Simulation summary

L10 NbIr was studied in HSEsol, where its atomic volume equals 15.3 Å³/atom. Experimentally, it has a volume of 15.65 Å³/atom (diffraction). Within HSEsol, Sr2CuO2Cl2 [I4/mmm] is found to have an atomic volume of 17.1 Å³/atom. Measurements on it find a volume of 17.63 Å³/atom (diffraction). Within LAK, CeIn3 [No. 221] is found to have an atomic volume of 28.1 Å³/atom. In experiments on it, the volume is 25.80 Å³/atom (diffraction). Na2Ti2Sb2O [No. 139] was studied in DFT-LDA, where its atomic volume equals 19.1 Å³/atom. Experimentally, it has a volume of 20.40 Å³/atom (diffraction). Within LAK, orthorhombic terbium manganite is found to have an atomic volume of 11.7 Å³/atom. When it is measured, the volume is 11.43 Å³/atom (diffraction). Within rev-vdW-DF2, indium vanadate-III is found to have an atomic volume of 13.7 Å³/atom. Experimentally, it has a volume of 13.53 Å³/atom (diffraction). Within r²SCAN0, hexagonal chromium monohydride is found to have an atomic volume of 9.0 Å³/atom. face-centered cubic platinum was studied in OFR2, where its atomic volume equals 15.1 Å³/atom. Experiment gives it a volume of 15.08 Å³/atom (diffraction). Bi7O5F11 [No. 5] was studied in revTPSS, where its atomic volume equals 15.0 Å³/atom. Experimentally, it has a volume of 14.85 Å³/atom (293 K, diffraction). Within BEEF-vdW, Ni [Fm-3m] is found to have an atomic volume of 11.2 Å³/atom. As measured, it has a volume of 10.94 Å³/atom (293 K, diffraction). LiClO4 [Pnma] was studied in revPBE+D3, where its atomic volume equals 12.2 Å³/atom. When it is measured, the volume is 12.05 Å³/atom (diffraction). MnP-type platinum monogermanide [No. 62] was studied in r²SCAN+D4, where its atomic volume equals 16.3 Å³/atom. When it is measured, the volume is 16.08 Å³/atom (diffraction). Within RPBE, beta-sodium ferrite is found to have an atomic volume of 14.4 Å³/atom. Experiment gives it a volume of 13.60 Å³/atom (diffraction). Within HSEsol, VOCl (vanadium(III) oxide chloride) [No. 59] is found to have an atomic volume of 17.1 Å³/atom. As measured, it has a volume of 16.44 Å³/atom (diffraction). beta-CdP2 [P43212] was studied in DFT (PBEsol), where its atomic volume equals 22.8 Å³/atom. Measurements on CdP2 (P43212) find a volume of 23.04 Å³/atom (diffraction). Within DFT (PBE), Gd5Si3 [No. 193] is found to have an atomic volume of 25.6 Å³/atom. When it is measured, the volume is 25.19 Å³/atom (diffraction). NdTe2 (neodymium ditelluride) [No. 129] was studied in vdW-DF2, where its atomic volume equals 34.5 Å³/atom. In experiments on it, the volume is 29.30 Å³/atom (diffraction). Within PET-MAD (a learned potential that was trained on r²SCAN), at its own relaxed structure and not DFT's, alpha-zinc silicate is found to have an atomic volume of 12.4 Å³/atom. Experimentally, it has a volume of 12.52 Å³/atom (diffraction). half-Heusler HfPdSn [No. 216] was studied in r²SCAN+D4, where its atomic volume equals 20.9 Å³/atom. Experiment gives it a volume of 20.83 Å³/atom (diffraction). InI (indium(I) iodide) [No. 63] was studied in PET-OMATPES (a learned potential that was trained on r²SCAN), at its own relaxed structure and not DFT's, where its atomic volume equals 38.0 Å³/atom. In the lab, it shows a volume of 37.20 Å³/atom (diffraction). chalcopyrite-type zinc silicon phosphide was studied in HSEsol, where its atomic volume equals 18.7 Å³/atom. Within B3LYP, LaOBr [P4/nmm] (remark: it relaxed far from the starting structure) is found to have an atomic volume of 34.1 Å³/atom. As measured, it has a volume of 21.31 Å³/atom (diffraction). Within r²SCAN+rVV10, covellite copper monosulfide is found to have an atomic volume of 16.6 Å³/atom. In experiments on it, the volume is 17.01 Å³/atom (diffraction). Within vdW-DF-cx, Li2WO3(TeO3) [No. 14] is found to have an atomic volume of 12.1 Å³/atom. Experimentally, it has a volume of 12.21 Å³/atom (293 K, diffraction).